- cubic mercuric oxide (HgO) (Pm3̄m, #221): PET-OMat-S (machine-learned potential) average volume per atom 13.9 Å^3/atom; vs expt.: HgO (Imm2): volume 16.13 Å³/atom (diffraction)
- orthorhombic mercury selenide (HgSe) (Pnma, #62): HSE06+D3 calculated band gap 2.05 eV; vs expt.: HgSe (F-43m): band gap 0.0 eV (zero-gap material)
- orthorhombic Ti₂Mo₂CN (Imm2, #44): DFT-r2SCAN density of states N(E) averaged over approximately E_F ± 0.2 eV 0.746 states/eV per atom
- tetragonal NbV₄Rh₅ (P4/mmm, #123): DFT (LDA) (remark: doubtful: it includes the strain energy of another functional's geometry) ΔH_f -0.37 eV atom⁻¹